Simulation summary

r2SCAN run on MoNb in Cmmm, at 4 gigapascals finished: calculated band gap = 0.00 eV
PBEsol run on Co6Ge2MgSi4 in P3m1, biaxial ε_∥ = +2%, (0001) plane finished: calculated band gap = 0.00 eV
PBEsol run on Mn2CoNiP2 in Pmn21, +4.5% biaxial strain in the (001) plane, other dimensions held finished: mean distance to the nearest neighbour = 2.256 Å, shortest distance from Co to its first shell of neighbours = 2.189 Å, longest distance from Co to its first shell of neighbours = 2.799 Å
PBEsol run on InAl7N8 in Pm finished: mean distance from the In site to its 4 nearest neighbours = 2.108 Å
PET-OMat-S (machine-learned potential) run on ordered ZrS0.5Se1.5 in P-3m1, P-3m1 ordering, 12% unlike pairs (remark: doubtful: it includes the strain energy of another functional's geometry) finished: formation energy = -1.40 eV per atom
PET-OMAD-S+D3(BJ) (machine-learned potential) run on CaSc2Si2 in P4mm (remark: without LO-TO splitting) finished: highest zone-center phonon = 399 cm⁻¹
PBEsol run on CoPtRuSi6 in P3m1 finished: calculated band gap = 0.00 eV
SevenNet-0 (machine-learned potential) run on Ta in Im-3m, at 4 GPa finished: volume = 18.0 Å³ per atom; vs experimental value: Ta (Im-3m) at ambient pressure: volume 18.01 Å³/atom (diffraction)
PBEsol run on NiPt in P-6m2 finished: density of states within about 0.2 eV of the Fermi level = 1.721 states/eV per atom, spin polarisation near the Fermi level = -73.88 %, largest spin moment on one atom = 0.777 μB, Drude plasma energy (mean over directions) = 6.231 eV, Drude plasma energy (in the basal plane) = 6.745 eV, Drude plasma energy (along c) = 5.049 eV; vs experimental value: Ni0.5Pt0.5 (alloy, Fm-3m): ordered moment 0.28 μB (for Ni, magnetic diffuse neutron scattering)
PBEsol run on NiSi in P63/mmc finished: formation energy = -0.04 eV per atom; vs experimental value: NiSi (Pnma): formation enthalpy -20.5 kcal/mol, or -0.444 eV/atom (298 K, listed as formation energy)
GFN1-xTB (tight binding) run on Bi2Se4Sn in Cmme finished: transverse speed of sound in a polycrystal = 2.158 km/s, elastic Debye temperature = 243.8 K
PBE run on HgK2Te4Ti in I-42m, biaxial ε_∥ = -1.5%, (001) plane finished: lowest optical phonon at the zone centre (negative if imaginary) = 30.48 cm⁻¹
GW (G0W0 from PBE) run on yttrium orthoniobate (YNbO4) in P2_1, biaxial ε_∥ = -0.8%, (100) plane finished: calculated band gap = 3.90 eV; vs experimental value: unstrained YNbO4 (monoclinic fergusonite, C2/c): band gap 4.55 eV (powder, UV-vis diffuse reflectance)
PET-OMat-S (machine-learned potential) run on ordered ZnS0.8Se0.2 in I-4m2, biaxial ε_∥ = +1.2%, (001) plane finished: energy relative to the unstrained cell = 1.608 meV/atom, mean in-plane stress, positive in tension = 1.007 GPa
PET-OMAD-S (machine-learned potential) run on ordered CdSe0.2Te0.8 in I4/mmm finished: elastic constant C44 = 15.65 GPa, Poisson's ratio (Hill average) = 0.319, longitudinal speed of sound in a polycrystal = 3.404 km/s, transverse speed of sound in a polycrystal = 1.755 km/s, elastic Debye temperature = 197.1 K
revPBE run on ordered Sc0.5In0.5N in R-3m (remark: doubtful) finished: hole mass (harmonic mean over directions) = 0.434 m_e